First-principles data

HgAs₂O₆ [P3̄1m, no. 162] by WC → V/N 12 Å^3/atom; vs measured: volume 11.28 Å³/atom (293 K, diffraction)
ordered HgS₀.₂Te₀.₈ [R3m, no. 160] by Stillinger-Weber (force field) (remark: without LO-TO splitting) → top zone-centre optical mode 312 cm-1
Pt₂TiS₃Se₃ [Cm, no. 8], -0.75% biaxial strain parallel to (001) by PBEsol+DMFT → maximum PM-phase persistent d-shell moment 0.000 μ_B, instantaneous d-shell moment (maximum over sites) 1.476 μ_B
InHf₄LiC₂ [P6̄m2, no. 187] by r²SCAN → V/N 18 Å^3/atom
PbIn₂SrCl₆ [R3, no. 146] by GGA-PBEsol → unit cell dimension a 7.709 angstrom, lattice parameter c 18.99 angstrom, crystal density 3.756 g/cm3, mean nearest-neighbour (NN) spacing 2.906 angstrom
Hf₂TiCN₂ [I4mm, no. 107] by LDA → V/N 11 Å^3/atom
Al₂CaTe₄ [P4/nbm, no. 125], -0.5% biaxial strain parallel to (001) by r²SCAN → lowest optical phonon frequency at Γ (imaginary shown as negative) 44.16 cm-1, mean clamped-ion dielectric constant 7.018, static refractive index n(0) averaged over directions 2.649
Mg₄CdSSe₄ [Imm2, no. 44] by GGA-PBEsol → crystal density 3.593 g/cm3, mean nearest-neighbour (NN) spacing 2.543 angstrom, unit cell dimension a 4.192 angstrom, unit-cell edge length b 4.193 angstrom, lattice parameter c 29.32 angstrom, average Mg-site bond length (4 nearest neighbors) 2.543 angstrom
AgNaTe [P6₃/mmc, no. 194] by r²SCAN → V/N 26 Å^3/atom
WRuCoNi [Pmmm], +3% biaxial strain in the (001) plane by r2SCAN+rVV10 → average DOS within approximately ±0.2 eV of the Fermi level 0.685 states/eV per atom, average electron speed at the Fermi level 3.541 10⁵ m/s, electron spin polarization in an energy window around EF 23.97 %, maximum site-projected spin moment 1.377 μ_B, strain energy 27.97 meV per atom, half-trace of the in-plane stress tensor (compression negative) 10.83 GPa
Ba4Tl3InSb4 [Cm] by GGA-PBEsol → formation enthalpy -0.7 eV per atom
SnAl₂Pt₉ [P3̄m1, no. 164] by GGA-PBEsol → V/N 15 Å^3/atom
HfLaAs [P4/nmm, no. 129] by r²SCAN → V/N 24 Å^3/atom
SrZn4S5 [C2/m] by GGA-PBEsol → V/N 18 Å^3/atom
ZnHgMg₂Te₂S₂ [Fmm2, no. 42] by r2SCAN+rVV10 (remark: doubtful: it includes the strain energy of another functional's geometry) → formation enthalpy -0.9 eV per atom
KAsTe₂ [R3m, no. 160] by LAK → direction-averaged hole mass mh (harmonic mean) 0.797 m0
Na2ThAs2 [P-3m1], +2.4% biaxial strain in the (11-20) plane, other dimensions held by LC-ωPBE → lowest optical phonon frequency at Γ (imaginary shown as negative) 94.30 cm-1
Ti5Te [C2/m], on the lattice of Zr5Te by r²SCAN → mean nearest-neighbour (NN) spacing 2.983 angstrom, average Ti-site bond length (10 nearest neighbors) 3.130 angstrom
Sr2ZnO2Br2 [C2/m] by HSE06 → calculated direct band gap 5.151 eV, direction-averaged hole mass mh (harmonic mean) 1.762 m0
In₂Co₃Ge₂ [Immm, no. 71] by r²SCAN (remark: without LO-TO splitting) → top zone-centre optical mode 286 cm-1
fluorite-type PtAl2 [Fm-3m], -1.2% uniaxial strain along [111] by rVV10+SOC → V/N 18 Å^3/atom; vs measured: unstrained PtAl2 (Fm-3m): volume 17.20 Å³/atom (diffraction)
InTi₃C₂ [P6₃/mmc, no. 194] by r²SCAN → average DOS within approximately ±0.4 eV of the Fermi level 0.304 states/eV per atom
Sc₆Se₃TeO₂ [C2/m, no. 12] by SevenNet-l3i5 (machine-learned potential) → V/N 18 Å^3/atom
V₅Si [R3̄m, no. 166] by r²SCAN → formation enthalpy -0.2 eV per atom